{"compound": "cubic BaSrHf2O6 (barium strontium hafnium oxide)", "space_group": "Fm-3m", "system": "+1.6% biaxial strain in the (110) plane", "method": "PBEsol", "remark": "doubtful", "elastic strain energy [meV atom⁻¹]": 7.129}
{"compound": "orthorhombic Mg2H2GeO5", "space_group": "Imm2", "method": "MACE-MPA-0 (machine-learned potential)", "wavenumber of the lowest-lying optical phonon at the Brillouin zone centre (negative if imaginary) [1/cm]": 74.34}
{"compound": "rutile-type SiO2", "system": "+1.2% uniaxial strain along [110]", "method": "PBE", "static dielectric constant": 12.3, "expt.": "unstrained SiO2 (amorphous, fused silica): static permittivity = 4 (DC)"}
{"compound": "monoclinic MnFe2CoNi8 intermetallic", "space_group": "C2/m", "system": "+2% uniaxial strain along [100], other dimensions held", "method": "PBEsol", "density of states N(E) averaged over approximately E_F ± 0.4 eV [states/eV per atom]": 0.899, "spin polarization near the Fermi level [%]": -38.57, "highest spin moment of any atom [μB]": 3.145}
{"compound": "trigonal InAlPSb", "space_group": "P3m1", "method": "PBEsol", "V/N [Å³ per atom]": 27.2}
{"compound": "NbReS2Se2", "space_group": "R3m", "system": "+1% biaxial strain in the (0001) plane", "method": "PBE+D3(BJ)", "V/N [Å³ per atom]": 18.9}
{"compound": "orthorhombic NbTi3C2Si2", "space_group": "Pmm2", "method": "LDA", "density of states N(E) averaged over approximately E_F ± 0.2 eV [states/eV per atom]": 0.661}
{"compound": "monoclinic Mg5Sn2O7 (magnesium tin oxide)", "space_group": "C2/m", "method": "SevenNet-0 (machine-learned potential)", "B_0 [GPa]": 64}
{"compound": "monoclinic SnSiO4", "space_group": "P2", "system": "+2.4% biaxial strain in the (010) plane", "method": "PBEsol", "electron band mass [m₀]": 0.47}
{"compound": "orthorhombic KScSn2O6 (potassium scandium tin oxide)", "space_group": "Pmm2", "system": "-0.75% biaxial strain in the (010) plane", "method": "PBE", "longest Sn–neighbour distance in the first coordination sphere [angstrom]": 2.131, "strain perpendicular to the (010) plane [%]": 0.436}
{"compound": "Al4P2BiSb", "space_group": "Pmm2", "method": "PBE0", "calculated min. direct gap [eV]": 1.565}
{"compound": "Ti2NF2Cl", "space_group": "Pmmm", "system": "-2% uniaxial strain along [010]", "method": "PBEsol", "density of states N(E) averaged over approximately E_F ± 0.2 eV [states/eV per atom]": 0.435, "tension-positive uniaxial stress [GPa]": -8.439}
{"compound": "orthorhombic Pb2ZrSnO6 (lead zirconium tin oxide)", "space_group": "Pmm2", "system": "on the lattice of Pb2TiSnO6", "method": "r2SCAN", "electron band mass [m₀]": 0.33}
{"compound": "cubic Sr2CrVO6 (strontium chromium vanadium oxide)", "space_group": "Fm-3m", "method": "PBE+U", "enthalpy of formation [eV per atom]": -2.83}
{"compound": "orthorhombic TaW2 intermetallic", "space_group": "Fmmm", "system": "-0.75% biaxial strain in the (001) plane", "method": "PBE", "calculated band-gap energy [eV]": 0.00}
{"compound": "cubic PbHfO3", "system": "started as Pm-3m", "method": "PET-MAD-S 1.6 (machine-learned potential)", "V/N [Å³ per atom]": 14.1, "expt.": "PbHfO3 (Pbam): volume = 14.10 Å³/atom (100 K, diffraction)"}
{"compound": "orthorhombic Pb3GeSn2", "space_group": "Imm2", "system": "+4.5% shear strain between [100] and [010]", "method": "PET-OMAD-S (machine-learned potential)", "elastic strain energy [meV atom⁻¹]": 1.968, "τ_shear [GPa]": 0.385}
{"compound": "B2O3", "space_group": "R-3c", "system": "+2% biaxial strain in the (0001) plane", "method": "r²SCAN+rVV10", "strain perpendicular to the (0001) plane [%]": 0.431}
{"compound": "Sn2C", "space_group": "P-3m1", "method": "PET-OMAD-S (machine-learned potential)", "enthalpy of formation [eV per atom]": 0.94}
{"compound": "TiBiRu2O6", "space_group": "R3", "method": "vdW-DF-C09", "density of states N(E) averaged over approximately E_F ± 0.2 eV [states/eV per atom]": 0.555, "spin polarization near the Fermi level [%]": -60.26, "highest spin moment of any atom [μB]": 0.474}
{"compound": "orthorhombic Ti2GeO", "space_group": "Cmmm", "method": "PBEsol", "enthalpy of formation [eV per atom]": -1.34}
{"compound": "tetragonal ZrZn2Al intermetallic", "space_group": "P4/mmm", "method": "MACE-MPA-0 (machine-learned potential)", "enthalpy of formation [eV per atom]": -0.40}
{"compound": "orthorhombic WMoS3Te", "space_group": "Imm2", "method": "MACE-MPA-0+D3(BJ) (machine-learned potential)", "enthalpy of formation [eV per atom]": -0.71}
{"compound": "tetragonal Ru4Pt2NiAl7 intermetallic", "space_group": "P4mm", "system": "at 8 GPa", "method": "r2SCAN", "unit-cell parameter a [angstrom]": 2.984, "c-axis lattice parameter [angstrom]": 20.23, "ρ_calc [g/cm^3]": 9.605, "mean distance to the closest neighbouring atom [angstrom]": 2.524, "minimum first-shell distance around Ru [angstrom]": 2.498, "longest Ru–neighbour distance in the first coordination sphere [angstrom]": 2.984}